Computed values

KNaCu₂TeSe (space group P-3m1), shear strain of +5.4% between the [11-20] and [1-100] directions; HSEsol; theoretical E_gap 0.53 eV
Ba3Sc2Cu2O5S2 (space group I4/mmm), -0.5% biaxial strain in the (110) plane; hybrid DFT (HSE06); theoretical E_gap 2.98 eV; vs experimental value: unstrained Ba3Sc2Cu2O5S2 (I4/mmm): band gap = 3.27 eV (powder, diffuse reflectance)
Ag₆GeSO₈ (space group I4₁/amd), biaxial ε∥ = -0.5%, (001) plane; hybrid DFT (HSE06); theoretical E_gap 0.81 eV
CdHg3Te4 (space group Pmn21), -2.25% biaxial strain in the (001) plane, other dimensions held; M06-SX; theoretical E_gap 0.56 eV
FePtNi₃ (space group Imm2); DFT-PBEsol; theoretical E_gap 0.00 eV
TiSnPtTe6 (space group R3); HSE06+D3(BJ); theoretical E_gap 0.00 eV
C₄H₁₀N₂Se₄ (space group P2₁/c); HSE06+D3(BJ); theoretical E_gap 0.00 eV
C48H26N20 (space group P-1), at 4.5 GPa; optB88-vdW (remark: doubtful: the gap is so narrow that the bands may be crossed or inverted); theoretical E_gap 0.06 eV
SiC₂O₄ (space group C2/c); hybrid DFT (HSE06); theoretical E_gap 2.68 eV
C2H5N11O2 (space group P-1); r²SCAN+D3(BJ)-ATM; theoretical E_gap 2.26 eV
LiSeAsS (space group Cm), biaxial ε∥ = -1%, (100) plane; hybrid DFT (HSE06); theoretical E_gap 0.83 eV
WHfS₂Te₂ (space group P-3m1), biaxial ε∥ = -1%, (0001) plane; DFT (r2SCAN); theoretical E_gap 0.00 eV